DFT results

Formula  Symmetry  Method  Remark  Energy of formation [eV per atom]  measured
orthorhombic ordered In2S2Te0.5Se0.5  #44  r²SCAN+D3(BJ)  doubtful: it includes the strain energy of another functional's geometry  -0.70  -
orthorhombic dititanium nitride  #63  r2SCAN meta-GGA  -  -1.44  Ti2N (P42/mnm): formation enthalpy -397.4 kJ/mol (handbook value quoted as experimental)
cubic LiRh2Al  #225  r2SCAN meta-GGA  -  -0.69  -
rhombohedral V2GaC  #166  MS-PBEl  -  -0.47  -
rhombohedral MgHfSe3  #148  PET-OMat-S (machine-learned potential)  -  -1.24  -
Hf3Sb2  R-3m  DFT (PBEsol)  -  -0.37  -
orthorhombic Mo2RhNi  #47  TM  -  -0.07  -
cubic La2Rh  #225  PET-OMat-S (machine-learned potential)  -  -0.46  -